Measurements on ZrGeO4 (I41/a) find a highest zone-centre phonon of 802 cm⁻¹ (powder, Raman spectroscopy). Within r2SCAN meta-GGA, scheelite-type zirconium germanate is found to have a scattering efficiency of the strongest Raman line above 50 cm⁻¹ of 129.0 10⁻⁹ per cm and steradian, a scattering efficiency of all the Raman lines above 50 cm⁻¹, longitudinal ones aside of 496.5 10⁻⁹ per cm and steradian, a share of the strongest Raman line in the spectrum's area of 26 % and a highest vibration at Γ, without the longitudinal shift of 794 cm⁻¹.

Experimentally, PbTiO3 (P4mm) has a highest zone-centre phonon of 794 cm⁻¹ (tetragonal, single crystal, A1(LO3) mode, Raman). Within r2SCAN meta-GGA, tetragonal perovskite lead titanium oxide is found to have a scattering efficiency of the strongest Raman line above 50 cm⁻¹ of 835.7 10⁻⁹ per cm and steradian, a scattering efficiency of all the Raman lines above 50 cm⁻¹, longitudinal ones aside of 3822.2 10⁻⁹ per cm and steradian, a share of the strongest Raman line in the spectrum's area of 22 % and a highest vibration at Γ, without the longitudinal shift of 740 cm⁻¹.